According to DFT-HSE06, the (100) face of nadorite (PbSbO<sub>2</sub>Cl) (11.4 Å thin film) has a calculated bandgap of 2.75 eV.

At the PBE+D2 level, the monoclinic RuNi(100) surface (C2/m) (16.7 Å thin film) shows a calculated bandgap of 0.00 eV.

At the DFT-HSE06 level, rhombohedral Y<sub>2</sub>AlGaO<sub>6</sub> (R-3) shows a calculated bandgap of 6.73 eV.

At the DFT-PBE level, the rhombohedral Li<sub>2</sub>CdSnGe<sub>2</sub>(11-20) surface (R3m) (4.5 Å thin film) shows a calculated bandgap of 0.21 eV.

At the optB88-vdW level, the monoclinic Ti<sub>5</sub>NbN<sub>6</sub>(100) surface (C2/m) (13.5 Å thin film) shows a calculated bandgap of 0.00 eV.

According to RPBE+D3, a (10-10)-cut slab of AuCuSn<sub>2</sub> (slab thickness of about 7 Å) has a calculated bandgap of 0.00 eV.

According to DFT (LDA), the orthorhombic Ga<sub>2</sub>AlN<sub>3</sub>(010) surface (Immm) (6.2 Å thin film) has a calculated bandgap of 0.27 eV. When Ga2AlN3 (alloy, P63mc) is measured, the band gap is 4.09 eV (film, photoluminescence peak).

At the revTPSS level, hexagonal YRu<sub>3</sub>Si<sub>2</sub> (P6/mmm) shows a calculated bandgap of 0.00 eV.

According to DFT (LDA), the (001) face of orthorhombic FeB (iron monoboride) (Cmcm) (8.9 Å thin film) has a calculated bandgap of 0.00 eV. When bulk FeB (Pnma) is measured, the band gap is 0 eV (a metal, no gap).

According to DFT (LDA), MgCuIn4S8 (F-43m) has a calculated bandgap of 0.00 eV.

At the DFT-r2SCAN level, defect chalcopyrite cadmium gallium selenide shows a calculated bandgap of 1.95 eV. Experiment gives CdGa2Se4 (I-4) a band gap of 2.43 eV (defect chalcopyrite, 298 K).

According to DFT-HSE06, Zr4PtPd3Si4 (Pm) has a calculated bandgap of 0.00 eV.

According to GLLB-SC, ScGe2SbSe5 (P3m1) has a calculated bandgap of 1.01 eV.

According to PBEsol+D3, a sheet of epsilon-GaTe (P-6m2) (1 layer) has a calculated bandgap of 1.60 eV. In the lab, GaTe (C2/m) shows a band gap of 1.67 eV (nanostructure, 4 layers, room-temperature photoluminescence peak).

According to PBE0+D3(BJ)-ATM, monoclinic NbVO<sub>5</sub> (Cm) has a calculated bandgap of 4.01 eV.

At the DFT-HSE06 level, the hexagonal Sn<sub>2</sub>SbBr(11-20) surface (P-6m2) (6.4 Å thin film) shows a calculated bandgap of 0.00 eV.

At the DFT-r2SCAN level, the (10-10) surface of K2TiF6 (P-3m1) (14.8 Å film) shows a calculated bandgap of 5.43 eV.

At the HSE06@PBE level, the trigonal Cd<sub>2</sub>SSe(11-20) surface (P3m1) (6.3 Å thin film) shows a calculated bandgap of 2.69 eV.

At the DFT (LDA) level, monoclinic AlIn<sub>2</sub>Ga<sub>3</sub>As<sub>6</sub> (Cm) (remark: doubtful: the gap is so narrow that the bands may be crossed or inverted) shows a calculated bandgap of 0.02 eV.

According to DFT-PBE, the trigonal InGaAlP<sub>3</sub>(11-20) surface (P3m1) (8.0 Å thin film) has a calculated bandgap of 1.43 eV.

At the HSE06@PBE level, the hexagonal gallium(III) phosphide(11-20) surface (7.7 Å thin film) shows a calculated bandgap of 2.43 eV. In experiments on GaP (wurtzite, P63mc), the band gap is 2.13 eV (nanostructure, 4 K).

According to revPBE, the (001) face of high-temperature clinoenstatite (magnesium metasilicate) (9.9 Å thin film) has a calculated bandgap of 3.00 eV. As measured, bulk MgSiO3 (enstatite, Pbca) has a band gap of 8.8 eV (300 K, normal-incidence specular reflectance).

According to DFT-PBEsol, the orthorhombic Ta<sub>2</sub>NbN<sub>3</sub>(010) surface (Imm2) (9.0 Å thin film) has a calculated bandgap of 0.00 eV.

According to PBE0@PBE, tetragonal strontium zirconium oxide has a calculated bandgap of 6.21 eV.